First-principles data

| crystal | space group | system | theory | remark | computed band gap [eV] | expt. |
|---|---|---|---|---|---|---|
| monoclinic C₂As₂F₁₂N₂Te₄ | No. 14 | at 1 GPa | DFT-LDA | - | 1.57 | - |
| MoRu2B4 | Immm | - | LAK | - | 0.00 | - |
| rhombohedral magnesium metagermanate | No. 155 | - | hybrid DFT (HSE06) | - | 5.04 | MgGeO3 (Pbca): optical gap 5.68 eV (polycrystal, 295 K, diffuse reflectance) |
| tetragonal sodium hexafluorotantalate | No. 132 | +4.5% [001]/[110] shear strain | DFT (r2SCAN) | - | 6.84 | - |
| Ti3Cr5 | Im-3m | on the lattice of V3Cr5 | DFT (r2SCAN) | doubtful | 0.00 | - |
| tetragonal Ca₆SnSiO₂ | No. 123 | (110) plane strained biaxially by +2.4%, remaining dimensions unchanged | hybrid DFT (HSE06) | - | 0.36 | - |
| trigonal Mg₂Be₄Se₃Te₃ | No. 156 | - | evGW@r²SCAN | - | 2.68 | - |
| orthorhombic caesium lead triiodide | No. 63 | (001) plane strained biaxially by +1.6%, remaining dimensions unchanged | hybrid DFT (HSE06) | - | 3.08 | - |
| MgMnRu2 | R-3m | - | HSEsol | - | 0.00 | - |
| urea (CH₄N₂O) | - | - | QSGW | - | 8.98 | optical gap 6.18 eV (optical data) |
| CsK5P2 | P3m1 | - | hybrid DFT (HSE06) | - | 0.70 | - |
| SbAlO3 | R3m | - | DFT-LDA | - | 3.11 | - |
| monoclinic HgSnSe | No. 11 | at the lattice parameters of HgGeSe | hybrid DFT (HSE06) | - | 0.00 | - |
| YRh2P2 | P4/nmm | -2% uniaxial strain along [001] | DFT (PBEsol) | - | 0.00 | - |
| Rh | Fm-3m | +1% uniaxial strain along [110] | hybrid DFT (HSE06) | - | 0.00 | unstrained Rh (Fm-3m): band gap 0 eV (a metal, no gap) |
| rhombohedral Mg₂InSbO₆ | No. 146 | - | sX-LDA | - | 3.86 | - |
| Rb2CsNbO4 | Fmm2 | - | revPBE0 | - | 5.93 | - |
| cubic helium | No. 225 | - | DFT-LDA | - | 17.21 | - |
| cubic ScPtAgAl | No. 216 | at the lattice parameters of ScPtCuAl | HSEsol+SOC | - | 0.00 | - |
| rhombohedral BiVCl₆ | No. 148 | - | LAK | - | 0.96 | - |
| orthorhombic Ag₂Ge₄O₉ | No. 29 | - | hybrid DFT (HSE06) | - | 2.14 | - |
| tetragonal Nb₇Sn | No. 139 | (110) in-plane biaxial strain of +1.2% | DFT (r2SCAN) | - | 0.00 | - |
| monoclinic As₂Sb₂Se₃Te₃ | No. 10 | - | r²SCAN+D3(BJ) | - | 0.23 | - |
| orthorhombic barium metasilicate | No. 19 | (001) in-plane biaxial strain of +1.2% | SCAN0 | - | 7.33 | - |
| tetragonal K₆ZnCdH₁₀ | No. 121 | - | rSCAN | - | 4.01 | - |
| monoclinic ScYSe₃ | No. 11 | - | HSE12 | - | 2.01 | - |
| trigonal Ga₆TeSe₂S₃ | No. 156 | uniaxially strained by +1.5% along [11̄00] | HSE06+D3 | - | 0.76 | - |
| tetragonal Sc₂ZrTiCo₄ | No. 123 | - | DFT (PBEsol) | - | 0.00 | - |
| tetragonal Ti₆CoPt | No. 139 | (001) in-plane biaxial strain of +2% | hybrid DFT (HSE06) | - | 0.00 | - |
| tetragonal Fe₅Co₄Ni | No. 83 | +3% [100]/[001] shear strain | DFT (PBEsol) | - | 0.00 | - |
| monoclinic C₂H₆Cl₂SO | No. 4 | - | r²SCAN+D4 | - | 2.81 | - |
| hexagonal MoTaS₂Se₂ | No. 187 | (0001) in-plane biaxial strain of +1.6% | r²SCAN+D3(BJ) | - | 0.00 | - |